DFT results

orthorhombic Ag2 Ba1 Se4 Ti1 (I222), -2% biaxial strain in the (001) plane by PBEsol → energy difference ΔE with respect to the unstrained lattice 4.333 meV per atom, average in-plane stress (tensile positive) -1.272 GPa
B2 TiCu (Pm3̄m), started as CsCl type by PBEsol → density of states within about 0.2 eV of the Fermi energy 1.852 states/eV per atom, average Fermi velocity 2.038 10⁵ m/s
La3LuO6 (Pm), +3.6% shear strain between [001] and [010] by PBE (remark: doubtful) → m_e* 2.67 m₀
orthorhombic Co1 Cu1 Ru2 (Pmmm), +1.5% biaxial strain in the (001) plane by PBEsol (remark: doubtful) → volume 12.3 Å³ per atom
orthorhombic gallium(II) chloride (Pnna), +3% biaxial strain in the (001) plane, other dimensions held by HSE06@PBE → theoretical band-gap energy 4.84 eV
rhombohedral Ag1 Cu2 Pt1 (R3m), on the lattice of NiAgCu2 by PBE → density of states within about 0.2 eV of the Fermi energy 0.310 states/eV per atom, average Fermi velocity 9.369 10⁵ m/s
β-copper(I) aluminate by rigid-ion Morse (force field) (remark: doubtful: it relaxed to a cell whose proportions differ from the given one's by over 8%; without LO-TO splitting) → top zone-centre optical mode 832 1/cm; vs experiment: CuAlO2 (delafossite, R-3m): highest zone-centre phonon 767 cm⁻¹ (powder, Raman spectroscopy)
α-gallium(III) nitride, +1.6% biaxial strain in the (10-10) plane by GFN1-xTB (tight binding) → energy difference ΔE with respect to the unstrained lattice 4.025 meV per atom, average in-plane stress (tensile positive) 3.041 GPa
monoclinic thorium titanate (C2/m), +1% uniaxial strain along [001] by r2SCAN → lowest optical phonon frequency at Γ (imaginary shown as negative) 113.4 1/cm
tetragonal scandium orthoniobate (P4̄m2), on the lattice of YNbO4 by mBJ (remark: doubtful) → direction-averaged hole mass m_h (harmonic mean) 2.117 m₀
orthorhombic Cd1 S1 Se4 Zn4 (Imm2) by HSEsol → theoretical minimum direct band gap 2.165 eV
alpha-Si3N4 (P31c), +0.5% biaxial strain in the (0001) plane by PBE+D3(BJ) → m_e* 0.72 m₀; vs experiment: Si3N4 (amorphous): electron mass 0.5 m_e (film, approximate value)
AuCuAl4 (Cccm), +1.2% uniaxial strain along [100] by PBEsol → a-axis lattice constant 5.095 angstrom, b-axis lattice constant 8.701 angstrom, lattice constant c 8.597 angstrom, calculated density 6.421 g/cm^3, mean nearest-neighbor separation 2.593 angstrom, min. Cu–1NN distance 2.547 angstrom
orthorhombic ordered Sn₀.₅Ge₀.₅O₂ (Cmmm), +2% biaxial strain in the (001) plane, other dimensions held by PBEsol → theoretical band-gap energy 0.25 eV
LuIn2Bi2As (P-6m2), at 1 GPa by LDA → a-axis lattice constant 4.655 angstrom, lattice constant c 10.77 angstrom, calculated density 7.374 g/cm^3, mean nearest-neighbor separation 2.717 angstrom
LaScSn (I4/mmm) by PET-OMAD-S (machine-learned potential) → lowest optical phonon frequency at Γ (imaginary shown as negative) 56.34 1/cm